First-principles data

Q: What does DFT (r2SCAN) give for Pb2MoO5 (space group Cc)?
A: The calculated electronic band gap is 2.40 eV.
In the lab, Pb2MoO5 (C2/m) shows a band gap of 4.25 eV (single crystal, optical absorption edge).

Q: What does r2SCAN+rVV10 give for RbCdIn7 (space group P4/mmm)?
A: The solar absorptivity of a planar surface is 21 %, the plasmonic figure of merit −ε′/ε″ at 633 nm is 0.99, the power reflection coefficient at 633 nm is 77 %, the luminous transmittance in daylight (10 nm film) is 19 %, the ΔR between polarizations at 633 nm is 8 points and the mean imaginary relative permittivity ε″ due to interband transitions in the 800–2500 nm range is 65.3.